1. Cd$_{3}$Hg$_{2}$S$_{4}$Te [Imm2], +3% equibiaxial strain in (100): r²SCAN lattice parameter a 4.417 Å, unit cell dimension b 4.173 Å, unit-cell parameter c 30.66 Å, mass per unit volume 5.843 g cm⁻³, avg. NN distance r$_{NN}$ 2.609 Å, smallest first-neighbour distance of mercury 2.596 Å
2. SrMgZn$_{2}$HF$_{7}$ [Amm2]: r²SCAN (remark: doubtful: the cell and its end members may not have kept one structure) mixing enthalpy with respect to Cmmm SrMgZn$_{2}$F$_{8}$ and Cmmm SrMgZn$_{2}$H$_{8}$ -4.195 meV atom⁻¹
3. AgAuPbO$_{2}$ [C2/c]: r²SCAN effective mass of electrons 0.44 m_e
4. VMn2 [I4/mmm]: MACE-MPA-0 (machine-learned potential) bulk modulus B 186 GPa
5. NbCu$_{5}$ [F$\bar{4}$3m], 6 GPa: PET-OMat-S (machine-learned potential) volume 12.5 Å3/atom
6. ScPdCoGa [F$\bar{4}$3m]: SevenNet-0 (machine-learned potential) (remark: not the ground state; without LO-TO splitting) highest phonon wavenumber at q = 0 (without LO–TO splitting) 187 cm⁻¹
7. Ca$_{2}$MgGa$_{3}$ [R$\bar{3}$m], in the Ca$_{2}$MgAl$_{3}$ lattice: GGA-PBEsol basal-plane ρ$_{e}$-ph at room temperature 14.94 micro-ohm cm, phonon-induced electrical resistivity in the c direction at room temperature 26.23 micro-ohm cm, λ 0.576, electron mean free path at room temperature 6.429 nm
8. Zn$_{2}$GeO$_{4}$ [I$\bar{4}$2d]: SOGGA11 computed bandgap energy 2.63 eV [measured: Zn2GeO4 (R-3): band gap 4.4 eV (powder, diffuse reflectance)]
9. Cr$_{3}$N$_{2}$ [R$\bar{3}$m], under uniaxial strain of -0.8% in the [1$\bar{1}$00] direction: MACE-MPA-0 (machine-learned potential) frequency of the lowest Γ-point optical mode (negative values denote imaginary frequencies) 142.7 cm⁻¹
10. ReSeTe [P3m1], in the CrSeTe lattice: HSE computed bandgap energy 0.00 eV
11. TiFeIrZn [F$\bar{4}$3m]: r²SCAN (remark: doubtful) average DOS within approximately ±0.2 eV of the Fermi level 0.919 states/eV per atom, Fermi-surface average of v$_{F}$ 2.711 10⁵ m/s, spin polarisation near the Fermi level -44.72 %, largest single-site spin moment (m$_{max}$) 2.542 Bohr magnetons
12. PdSi$_{2}$ [I4/mcm], in the CoSi$_{2}$ lattice: HSE average DOS within approximately ±0.2 eV of the Fermi level 0.174 states/eV per atom
13. In$_{4}$N$_{3}$Sb [R3m]: GGA-PBEsol volume 19.1 Å3/atom
14. ScSiSe$_{3}$ [R$\bar{3}$]: PET-OMAD-S+D3(BJ) (machine-learned potential) volume 22.0 Å3/atom
15. FeCo$_{2}$Sb [I4/mmm]: PBEsol+DMFT highest long-lived on-site d-electron moment in the paramagnetic (PM) phase 2.405 Bohr magnetons, largest instantaneous d-shell magnetic moment 2.625 Bohr magnetons
16. WPd2Ag [P4/mmm]: r²SCAN volume 15.5 Å3/atom
17. Cd$_{5}$S$_{3}$SeTe [R3m]: PET-OMat-S (machine-learned potential) formation energy per atom -0.58 eV per atom
18. CaMg$_{2}$Sb$_{2}$ [P$\bar{3}$m1], +1% equibiaxial strain in (0001): GGA-PBEsol lattice strain perpendicular to the (0001) planes -0.667 %
19. ZrGeO$_{4}$ [Cmmm], under uniaxial strain of -1.5% in the [100] direction: HSE computed smallest direct gap 3.149 eV
20. Sr2TiPtO6 [I4/m]: GW (G0W0@PBEsol) computed bandgap energy 2.60 eV
21. B2 VRu: r2SCAN+D3(BJ)-ATM average DOS within approximately ±0.2 eV of the Fermi level 1.510 states/eV per atom, Fermi-surface average of v$_{F}$ 3.194 10⁵ m/s
22. LaAs$_{2}$O$_{4}$Br [P4/mmm]: CAM-B3LYP computed bandgap energy 3.45 eV
23. In4Al2N3P3 [C222]: GGA-PBEsol G$_{H}$ 41.71 GPa, E$_{VRH}$ 110.0 GPa, ν (Hill average) 0.319, calculated Vickers hardness (empirical relation) 6.298 GPa, longitudinal wave speed c$_{L}$ in a polycrystal 5.623 km/s, speed of sound (shear waves, polycrystal) 2.900 km/s
24. ZrTeSe$_{4}$ [C2/m]: rVV10 volume 27.5 Å3/atom